Calculations on Y3Ru(PO4)4 (P1) with HSEsol yield a volume of 11 Å³ per atom.

With HSE06+D3, we obtain for BiGeTe₃ (P3̄1m, No. 162) a volume of 31 Å³ per atom.

Calculations on the potassium zinc arsenide K₄ZnAs₂ (R3̄m, No. 166) with HSE06+D3 yield a volume of 34 Å³ per atom. Measurements on it find a volume of 36.67 Å³/atom (293 K, diffraction).

With hybrid DFT (HSE06), we obtain for SmVO4 (I41/amd) a volume of 14 Å³ per atom. Experimentally, it has a volume of 13.89 Å³/atom (diffraction).

With hybrid DFT (HSE06), we obtain for SbSiTe₃ (P3̄1m, No. 162) a volume of 35 Å³ per atom.

Calculations on Sc16RuMo7O48 (Fmmm) with DFT (r2SCAN) yield a volume of 12 Å³ per atom.

With r²SCAN+rVV10, we obtain for Ca2Pd3Ge (R-3m) a volume of 18 Å³ per atom.

Calculations on As₁₆P₁₆Si₁₆SnZn₁₅ (C2, No. 5) with HSEsol yield a volume of 20 Å³ per atom.

Calculations on Hg24Zn7ReSe32 (I-42m) with r²SCAN+rVV10 yield a volume of 27 Å³ per atom.

Calculations on antifluorite dirhodium phosphide with DFT (r2SCAN) yield a volume of 14 Å³ per atom. In the lab, Rh2P (Fm-3m) shows a volume of 13.85 Å³/atom (diffraction).

Calculations on LiMoO₆Sb (Pna2₁, No. 33) with DFT (r2SCAN) yield a volume of 12 Å³ per atom.

With DFT (r2SCAN), we obtain for Ti2Rh (I4/mmm) a volume of 15 Å³ per atom.

With r²SCAN+U, we obtain for Lu7ZrW8O32 (P1) a volume of 12 Å³ per atom.

Calculations on Au₁₂Bi₁₆La₁₁Si (P1, No. 1) with HSEsol yield a volume of 27 Å³ per atom.

Calculations on intermetallic Li₂MgTl (Fm3̄m, No. 225) with r²SCAN+rVV10 yield a volume of 19 Å³ per atom. When it is measured, the volume is 19.68 Å³/atom (diffraction).

With DFT (r2SCAN), we obtain for B₂O₆SnTi (R3̄, No. 148) a volume of 11 Å³ per atom.

With DFT (r2SCAN), we obtain for CdSSeZn (I2₁2₁2₁, No. 24) a volume of 24 Å³ per atom.

With DFT (r2SCAN), we obtain for the zinc hafnium nitride ZnHf₂₃N₁₂ (Pmm2, No. 25) a volume of 15 Å³ per atom.

With DFT (r2SCAN), we obtain for cobalt rhodite (Fd3̄m, No. 227) a volume of 11 Å³ per atom.

Calculations on the cadmium scandium oxide CdSc₂O₄ (Pnma, No. 62) with DFT (r2SCAN) yield a volume of 12 Å³ per atom.

With DFT (r2SCAN), we obtain for silicocarnotite-type Ca₃O₁₂Si₃Y₂ a volume of 13 Å³ per atom.

Calculations on intermetallic La₃Al₂Sn₂ (Immm, No. 71) with DFT (r2SCAN) yield a volume of 29 Å³ per atom.

With r²SCAN+rVV10, we obtain for the silver cadmium chloride Ag₂Cd₃Cl₈ (C2/m, No. 12) a volume of 24 Å³ per atom.

With DFT (r2SCAN), we obtain for intermetallic RuCuGa₂ (Cmme, No. 67) a volume of 13 Å³ per atom.